First-principles data

* TiMoB [Cmcm]: r²SCAN V/N 12.2 A^3/atom
* PdSeS [Cc]: r²SCAN V/N 19.7 A^3/atom
* GaO6Sr2Ta [I4/m]: GGA-PBEsol V/N 12.2 A^3/atom [experiment: volume = 12.27 Å³/atom (298 K, diffraction)]
* DyO6Pb2Ta [C2]: GGA-PBEsol V/N 14.4 A^3/atom